First-principles data

We ran DFT-HSE06 on RbCaSb in P4/nmm, no. 129 and found that its calculated direct gap Eg,dir is 2.275 eV.
In the lab, Si0.2Ge0.8 (hexagonal (lonsdaleite, 2H) random alloy, P63/mmc) shows a band gap of 0.57 eV (nanostructure, 4 K, photoluminescence). We ran HSE06@PBE on the (100) surface of Ge4Si in C2/m (5.7 Å film, hydrogen-capped) and found that its calculated direct gap Eg,dir is 2.551 eV.